Computed values

Task: estimate the HSE06 result for K2Si4O9 (space group P-1).
Answer: computed band gap Eg 5.81 eV

Task: estimate the GW (G0W0 from r2SCAN) result for Lu2BiO3Cl3 (space group P21/m) (start: r²SCAN).
Answer: computed band gap Eg 6.18 eV

Q: What does HSE06 give for beta-InSe (space group P63/mmc)?
A: The computed band gap Eg is 0.87 eV.
In experiments on it, the band gap is 1.27 eV (300 K, optical absorption).

Task: estimate the HSE06 result for KTlTiO3 (space group Pbcm).
Answer: computed band gap Eg 3.35 eV

Task: estimate the HSE06 result for GdTiTaO6 (space group Pna21).
Answer: computed band gap Eg 4.82 eV

Task: estimate the r2SCAN result for YScSeS2 (space group Pnma).
Answer: computed band gap Eg 1.87 eV

Q: What does HSE06 give for CaGaGeN3 (space group Cc)?
A: The computed band gap Eg is 3.85 eV.

Q: What does HSE06 give for Rb3SrIO6 (space group R3)?
A: The computed band gap Eg is 3.75 eV.

Q: What does r2SCAN give for β-PbO (space group Pbcm)?
A: The computed band gap Eg is 2.55 eV.
Experiment gives PbO (Pbcm) a band gap of 2.7 eV (at an unstated temperature).

Q: What does HSE06 give for K3VSe4 (space group Pnma)?
A: The computed band gap Eg is 2.07 eV.

Q: What does GW (G0W0 from r2SCAN) give for ZrSiO4 (space group I41/amd) (start: r²SCAN)?
A: The computed band gap Eg is 7.30 eV.
Experiment gives ZrSiO4 (I41/amd) a band gap of 6.5 eV (body-centred tetragonal, approximate experimental value).

Q: What does HSE06 give for In2SeS2 (space group P-3m1)?
A: The computed band gap Eg is 1.76 eV.